Simulation summary

| Crystal | Case | Functional | Remark | net spin moment [μ_B/atom] | expt. |
|---|---|---|---|---|---|
| XA-type Fe2CoSi | +3% biaxial strain in the (001) plane | hybrid DFT (HSE06) | doubtful: the run may have ended in a false, metastable or unconverged electronic or spin state | 1.64 | unstrained Fe2CoSi (inverse Heusler Xa (Hg2CuTi type), F-43m): saturation moment per atom = 1.248 μB |